First-principles data

| crystal | symmetry | case | functional | remark | result | expt. |
|---|---|---|---|---|---|---|
| chromium tin sulfide (Cr$_{4}$SnS$_{8}$) | F$\bar{4}$3m | - | HSE06 | - | theoretical band gap 0.9 eV | - |
| ordered Sn$_{0.5}$Ge$_{0.5}$O$_{2}$ | P2$_{1}$/c | - | HSE06 | - | average volume per atom 11 A^3/atom | - |
| Rb2InGe4As7 | Cm | - | r2SCAN, harmonic | - | lowest optical phonon frequency ω$_{opt}$(Γ) in r2SCAN (< 0 if imaginary) 34 cm-1; highest q = 0 phonon frequency from the analytic part of the r2SCAN dynamical matrix 286 cm-1; minimum r2SCAN phonon frequency at cell-doubling zone-boundary points (negative if imaginary) 18 cm-1; largest imaginary phonon frequency (r2SCAN, given as negative, 0 if none) 0 cm-1; highest r2SCAN phonon frequency 286 cm-1; average phonon frequency (r2SCAN) 146 cm-1 | - |
| Hf$_{2}$AuAl$_{3}$ intermetallic | R$\bar{3}$m | - | vdW-DF-cx | - | magnetization M 0.0 Bohr magnetons per atom | - |
| lead titanium oxide (Pb$_{4}$TiO$_{6}$) | Cc | - | r²SCAN | - | elastic shear modulus 16 GPa; elastic modulus (E) 41 GPa | - |
| calcium gallium tin nitride (Ca$_{2}$GaSnN) | P2$_{1}$/m | - | HSE06 | - | HSE06 BTE mean free path Λ$_{50}$ at 50% thermal conductivity accumulation at 300 K 36.7 nm; proportion of heat-carrying phonon scattering due to 4-phonon interactions at 300 K (Peierls-Boltzmann equation, HSE06 hybrid functional) 9.2 %; HSE06 lattice thermal conductivity for 50 nm grains normalized to the bulk value at 300 K 59.4 % | - |
| magnesium vanadium nitride (Mg$_{2}$VN$_{3}$) | Cmc2$_{1}$ | - | r2SCAN, for one domain at 0 K | - | absolute value of the piezoelectric charge constant d$_{33}$ along the c axis 33.2 pC/N | - |
| Sc$_{4}$P$_{3}$Se | Cmmm | - | r²SCAN | - | density ρ 3.82 g/cm3; energy above the lowest-energy combination of other phases 8 meV atom⁻¹; crystal binding energy relative to isolated atoms 5.39 eV per atom; density of states at the Fermi energy 0.22 per eV per atom | - |
| LaAgOS | P4/nmm | - | r²SCAN | - | average volume per atom 19 A^3/atom | volume 18.74 Å³/atom (diffraction) |
| barium iron tantalum oxide (Ba$_{4}$FeTaO$_{8}$) | Cmmm | - | r2SCAN+U | - | elastic shear modulus 53 GPa; elastic modulus (E) 137 GPa | - |
| Hf4CO | P21/c | (011) surface | r2SCAN+rVV10 | - | work function φ 3.6 eV | - |
| Tm5Rh4Ge10 | P4/mbm | (100) surface | r²SCAN | - | work function φ 4.2 eV | - |
| CaCu5-type Ni$_{5}$Y | - | (11$\bar{2}$0) surface plane | r²SCAN | - | surface formation energy 2.2 J m-2 | - |
| dicobalt boride | I4/mcm | - | r²SCAN | - | formation energy -0.2 eV per atom | - |
| MgGa2SiN4 | Pmn21 | - | HSE06 with spin-orbit coupling where it matters, over all directions | - | average electron effective mass 0.29 m0 | - |
| Au2InGaO4 | P-3m1 | - | strained cells' levels (r2SCAN, without spin-orbit coupling) | - | hole deformation potential 4.3 eV | - |
| Sc$_{2}$SiTe | R$\bar{3}$m | temperature: 300, mass of: Te, mass: 45.0 | Boltzmann equation in r2SCAN, with Te's mass set to 45 | without scattering by electrons; metallic, and in good metals electrons carry most of the heat; the lattice part leaves out scattering by electrons, so may be too high | average lattice thermal conductivity at 300 K (BTE, r2SCAN) with the atomic mass of one element changed 23.87 W/(m·K); largest eigenvalue of κ$_{lat}$ (r2SCAN, phonon BTE, T = 300 K, one element's mass altered) 24.21 W/(m·K); minimum over directions of the lattice thermal conductivity κ$_{l}$ at 300 K from r2SCAN Boltzmann transport with mass substitution on one element 23.21 W/(m·K); κ$_{lat}$ anisotropy ratio (max/min) at 300 K from the r2SCAN phonon BTE with mass substitution on a single element 1.04; isotopically pure average lattice thermal conductivity at 300 K (r2SCAN, BTE, one element's mass changed) 24.36 W/(m·K); κ$_{ph}$,a (300 K, r2SCAN BTE, modified mass for one atomic species) 24.21 W/(m·K) | - |
| SrLa$_{2}$Ga$_{6}$ intermetallic | P6/mmm | (30$\bar{3}$2) surface plane | r²SCAN | - | work function φ 3.5 eV | - |
| calcium dysprosium scandium selenide (CaDyScSe$_{4}$) | P2/m | - | r2SCAN, quasi-harmonic to first order | - | direction-averaged linear expansion coefficient α$_{L}$(300 K) computed with the r2SCAN functional 10.9 10⁻⁶/K; r2SCAN average linear TEC in the range 300–1000 K 11.4 10⁻⁶/K; r2SCAN-calculated mean Grüneisen constant at 300 K 1.071; isochoric temperature derivative of pressure at 300 K from r2SCAN 1.55 MPa/K | - |
| scandium bismuth phosphide (Sc$_{2}$BiP) | P6$_{3}$/mmc | (10$\bar{1}$1) surface plane | r2SCAN+rVV10 | - | surface formation energy 1.2 J m-2 | - |
| calcium zinc antimonide (CaZn$_{2}$Sb$_{2}$) | P$\bar{3}$m1 | - | r²SCAN | - | bulk modulus 50 GPa | - |
| zirconium rhodium silicide (Zr$_{4}$RhSi) | I422 | - | r²SCAN | - | magnetization M 0.0 Bohr magnetons per atom | - |
| scandium titanium nitride (ScTi$_{4}$N$_{5}$) | Immm | - | r²SCAN | - | formation energy -2.0 eV per atom | - |
| lead titanium oxide (PbTi$_{2}$O$_{6}$) | Pbcn | temperature: 300 | Boltzmann equation in r2SCAN | - | average lattice thermal conductivity at 300 K (r2SCAN) 3.96 W/(m·K); smallest principal value of the lattice thermal conductivity tensor at 300 K from the Boltzmann transport equation with r²SCAN 3.06 W/(m·K); ratio of maximum to minimum directional lattice thermal conductivity at 300 K from the Boltzmann transport equation with the r2SCAN functional 1.47; mean phonon Γ/ω (r2SCAN, 300 K) 2.7 %; ratio of coherence conductivity κ$_{c}$ to total lattice thermal conductivity κ$_{L}$ at 300 K (BTE with the r2SCAN functional) 18.63 % | - |
| uranium rhodium silicide (U$_{2}$Rh$_{12}$Si$_{7}$) | P$\bar{3}$ | - | r²SCAN | - | average volume per atom 15 A^3/atom | - |
| distrontium stannate | P4$_{2}$/ncm | - | HSE06 | - | electronic contribution to the dielectric constant 3.49; frequency of the lowest-lying optic mode at the zone centre 54 cm-1; maximum zone-center phonon frequency with LO-TO splitting 761 cm-1 | - |
| titanium indium antimonide (Ti$_{5}$In$_{2}$Sb) | I4/mmm | - | r²SCAN | - | elastic shear modulus 67 GPa; elastic modulus (E) 168 GPa | - |
| zinc pyroarsenate | C2/c | - | HSE06 | - | theoretical band gap 4.2 eV | - |
| Hf$_{3}$C$_{2}$N | Immm | wavelength: 555, thickness: 200 | PBEsol | - | b* -5; C*$_{ab}$ 5; flat-surface solar absorptance 51 %; visible light transmittance of a film 200 nm thick 0.00 %; energy width of the hyperbolic regime 0.00 eV; polarization contrast in reflectance at 555 nm 3 points | - |
| Li6Mg3Ga | P21/m | - | r²SCAN | - | r2SCAN electron-phonon resistivity at 300 K in the lowest-resistivity direction 16.33 micro-ohm cm | - |
| ScNiCu2 | I4/mmm | - | phonons alone in r2SCAN, at 300 K | - | electronic mean free path ℓ at T = 300 K from r²SCAN, with any spin–orbit coupling correction included 13.7 nm; intrinsic (phonon-limited) resistivity ρ at 300 K 11.37 micro-ohm cm | - |
| Sr3PuO6 | R-3 | - | r²SCAN | the magnetic order is undecided | magnetization M 0.2 Bohr magnetons per atom | - |